First-principles data

PBE+D3(BJ) run on orthorhombic silicon disulfide, +2.4% biaxial (001) strain at constant perpendicular cell length finished: theoretical smallest direct gap = 3.045 eV
HSE03 run on BaSr2Ti3O9 (P4/mmm), -1.6% biaxial strain in the (001) plane finished: theoretical smallest direct gap = 3.211 eV
DFT (PBEsol) run on SrTiO3 (strontium titanate) (Amm2) finished: theoretical smallest direct gap = 2.238 eV; vs measured: SrTiO3 (cubic perovskite): smallest direct gap = 3.75 eV (Γ-Γ)
r2SCAN+rVV10 run on T-yttrium tantalate (I4_1/a) finished: theoretical smallest direct gap = 5.127 eV; vs measured: YTaO4 (C2/c): band gap = 5.0 eV (transmittance)